DFT results

tetragonal WO₃ (space group P4/nmm), -3.6% biaxial strain in the (100) plane; r2SCAN (remark: doubtful: the cell's symmetry or starting geometry may have kept it from a lower structure); volume per atom: 13.5 Å³ per atom; vs observed: unstrained WO3 (P4/nmm): volume 13.83 Å³/atom (diffraction)
NaInS2 (space group P3m1); PBEsol; volume per atom: 23.0 Å³ per atom; vs observed: NaInS2 (R-3m): volume 20.76 Å³/atom (diffraction)